Ba4CoTaO8 (Cmmm, no. 65) by r2SCAN -> net magnetic moment μ 0.00 Bohr magnetons per atom
spinel cobalt chromite, -2.4% biaxial strain in the (001) plane by PBE+U -> net magnetic moment μ 1.29 Bohr magnetons per atom; vs observed: unstrained CoCr2O4 (spinel, Fd-3m): saturation moment per atom 0.0257 μB
chromium monotelluride (Fm-3m, no. 225) by PBE -> net magnetic moment μ 2.00 Bohr magnetons per atom; vs observed: CrTe (NiAs type, P63/mmc): saturation moment per atom 1.15 μB
Y2FeAlO6 (Fm-3m), at 10 GPa by LAK -> net magnetic moment μ 0.10 Bohr magnetons per atom
silver chromium diselenide (R3m, no. 160) by PBEsol -> net magnetic moment μ 0.75 Bohr magnetons per atom; vs observed: saturation moment per atom 0.7 μB (hexagonal delafossite-type, polar R3m, single crystal, in a saturating field, pulsed-field magnetization)
MnZn4 (Im-3m, no. 229) by revTPSS (remark: not the ground state) -> net magnetic moment μ 0.00 Bohr magnetons per atom
Ba2MnHgS4 (P4/mmm, no. 123) by PBE -> net magnetic moment μ 0.53 Bohr magnetons per atom
L21 MnPd2Sb by PBE -> net magnetic moment μ 1.08 Bohr magnetons per atom; vs observed: saturation moment per atom 1.1 μB (L2_1 Heusler)
RhCo3O6 (Pc, no. 7) by r2SCAN -> net magnetic moment μ 0.60 Bohr magnetons per atom
EuBi3 (P4/mmm, no. 123), -1.5% biaxial strain in the (001) plane by WC -> net magnetic moment μ 0.00 Bohr magnetons per atom
LiGdOS (P4/nmm, no. 129), -1% biaxial strain in the (001) plane by PBE -> net magnetic moment μ 1.75 Bohr magnetons per atom
MgCoTi2O6 (R3, no. 146), +3.6% uniaxial strain along [1-100], other dimensions held by PBE -> net magnetic moment μ 0.30 Bohr magnetons per atom